- B6As (R-3m), +0.75% shear strain between [0001] and [11-20]: HSE06@PBE calculated energy gap 3.37 eV [experimental value: unstrained B6As (R-3m): band gap = 3.47 eV (0 K, photoluminescence at 8-294 K)]
- C₁₈H₁₂N₆NiS₄ (No. 2), at 2 GPa: HSE06+D3(BJ) calculated energy gap 2.03 eV
- As5 B1 Ga3 In1 (No. 160), at 6 GPa: DFT-r2SCAN calculated energy gap 0.00 eV
- Hf4 S5 Se5 Zr1 (No. 156): HSE06+D3 calculated energy gap 0.94 eV
- Ti2Ni4CdGa (P4/mmm), on the lattice of Ti2Ni4InGa: DFT-HSE06 (remark: doubtful: it relaxed to a cell whose proportions differ from the given one's by over 8%) calculated energy gap 0.00 eV
- Cd2 Hg2 S1 Te3 (No. 156): TPSSh calculated energy gap 0.22 eV
- Al3 As1 In1 Sb3 (No. 160): DFT-PBEsol calculated energy gap 0.33 eV
- Fe3 Ni1 Pt2 (No. 12), at 6 GPa: DFT-HSE06 calculated energy gap 0.00 eV
- Br1 Cl1 Fr5 I3 (No. 2), P1 order with 42% unlike pairs: DFT-r2SCAN calculated energy gap 4.03 eV
- CuZnAlSe3 (Cm): DFT-r2SCAN calculated energy gap 1.04 eV
- Sn1 Ti3 (No. 63): AM05 calculated energy gap 0.00 eV
- Ag3PS4 (Pmn21): DFT-HSE06 calculated energy gap 2.25 eV [experimental value: band gap = 2.43 eV (powder, diffuse reflectance)]
- Ir1 Mn3 (No. 139): DFT-PBEsol calculated energy gap 0.00 eV [experimental value: Ir1 Mn3 (L12 (AuCu3 type), Pm-3m): band gap = 0 eV (metallic, no gap)]
- Ir1 Ru3 Si5 W1 (No. 99): vdW-DF-cx calculated energy gap 0.00 eV
- Al1 Mg2 N4 Sb1 (No. 31): DFT-PBEsol calculated energy gap 1.64 eV
- Co1 Mo5 Nb2 (No. 47): DFT-HSE06 calculated energy gap 0.00 eV
- H10 N2 Pb5 Te2 (No. 15), at 6 GPa: N12 calculated energy gap 0.98 eV
- Al3 As4 In1 (No. 38): sX-LDA calculated energy gap 1.57 eV
- C₈H₈BrNSe₂ (No. 4), at 2 GPa: rVV10 calculated energy gap 1.04 eV
- O1 Ti1 (No. 189): r2SCAN+SOC calculated energy gap 0.00 eV
- Co3 Ni2 (No. 123), +1.5% biaxial strain in the (110) plane: PBEsol+SOC calculated energy gap 0.00 eV
- Cs1 Nb1 O3 (No. 99): rSCAN calculated energy gap 2.06 eV
- Ga1 Ru4 Sc2 Tl1 (No. 123): vdW-DF2 calculated energy gap 0.00 eV
- Cl1 Na1, +2.25% biaxial strain in the (110) plane, other dimensions held: GW (G0W0 from PBE) calculated energy gap 7.82 eV [experimental value: unstrained Cl1 Na1 (Cl1 Na1 structure, Fm-3m): band gap = 8.5 eV (approximate value)]
- Mo1 Nb2 O8 (No. 35), at 7.5 GPa: DFT-HSE06 calculated energy gap 2.52 eV
- ZrGeO4 (Cmmm): LDA (VWN) calculated energy gap 1.29 eV
- Ge1 Ni2 S4 (No. 227), +3% biaxial strain in the (001) plane, other dimensions held: vdW-DF3-opt1 calculated energy gap 0.00 eV
- Br2 Ge1 Lu2 (No. 164): MS0 (remark: doubtful: the gap is so narrow that the bands may be crossed or inverted) calculated energy gap 0.10 eV
- B2 Co1 Pd1 (No. 26): DFT-HSE06 calculated energy gap 0.00 eV
- Ge1 Mg8 O16 Si3 (No. 6): DFT (LDA) calculated energy gap 4.35 eV
- Sn3 Y1 (No. 123): r2SCAN+SOC calculated energy gap 0.00 eV
- MgCdGe (F-43m), +2.25% uniaxial strain along [111], other dimensions held: DFT-r2SCAN calculated energy gap 0.00 eV